TiRh₃ (Pm3̄m), (110)-plane biaxial strain: +1.2% | MACE-MPA-0 (machine-learned potential) | mean atomic volume: 14.6 Å3/atom; vs expt.: unstrained TiRh3 (Pm-3m): volume 13.96 Å³/atom (diffraction)
TaAsSe (P4/nmm) | r²SCAN | average DOS within approximately ±0.2 eV of the Fermi level: 0.667 states/eV per atom
RbLiHgTe₂ (I4̄m2) | r²SCAN | Debye temperature from elastic wave velocities: 138.3 K
Pt2SnGeSe2 (P21), -1.5% biaxial strain in the (001) plane | PBEsol | strain energy per atom: 7.782 meV atom⁻¹ | average in-plane stress (tensile positive): -4.286 GPa
HfSnPt₂Se₈ (C2/m) | MS1 (remark: doubtful: it includes the strain energy of another functional's geometry) | ΔHf: -0.59 eV atom⁻¹
NaRuS3 (R-3) | PBEsol (remark: doubtful: the cells may differ in a second way, such as a distortion that only some of them made, so their differences needn't come from the stated change) | power reflection coefficient at 589 nm: 35.72 % | n at 589 nm: 2.755 | absorption index k at 589 nm: 1.745 | n at 193 nm: 1.770 | absorption index k at 193 nm: 1.361
K2MgBr2Cl2 (I4/mmm) | PET-MAD-S 1.6 (machine-learned potential) | single-crystal elastic constant C44: 8.80 GPa | Voigt-Reuss-Hill Poisson ratio ν_VRH: 0.269 | vL (polycrystal): 3.843 km/s | polycrystalline transverse sound velocity: 2.160 km/s | Debye temperature from elastic wave velocities: 233.0 K
C5H13Cl3N2Zn (P21) | HSE06+BSE | ground-state direct-exciton binding energy: 1.618 eV | E_opt (first bright exciton): 5.079 eV | refractive index n at 589 nm with electron-hole interaction: 1.722
CF₅NS₂ (P1̄) | HSE06+D3 (remark: doubtful: two programs disagree under rev-vdW-DF2) | directionally averaged hole effective mass (harmonic mean): 6.456 m₀
Zn₃S₂Se (P6₃mc), under 6 GPa | evGW0@r2SCAN | calculated Eg^dir: 3.513 eV
AuRhSe₂ (P6₃/mmc), applied [0001]–[112̄0] shear of +6.75% | PET-OMAD-S (machine-learned potential) | strain energy per atom: 4.865 meV atom⁻¹ | τ_shear: 1.031 GPa
21R-silicon carbide | r²SCAN | directionally averaged hole effective mass (harmonic mean): 0.600 m₀; vs expt.: SiC (6H, P63mc): hole mass 1 m_e (p-type, Hall measurements)
CuSn₂Te₃ (Immm), uniaxial strain ε = +1.2% along [100] | r²SCAN | mean atomic volume: 27.8 Å3/atom
BaCu₂P₂ (I4/mmm) | PBEsol | ΔHf: -0.57 eV atom⁻¹
BaLaNSe (Pca2₁) | PBEsol | calculated bandgap: 1.11 eV
Ca₄SeTe₃ (Cmmm) | HSE06 | calculated bandgap: 2.22 eV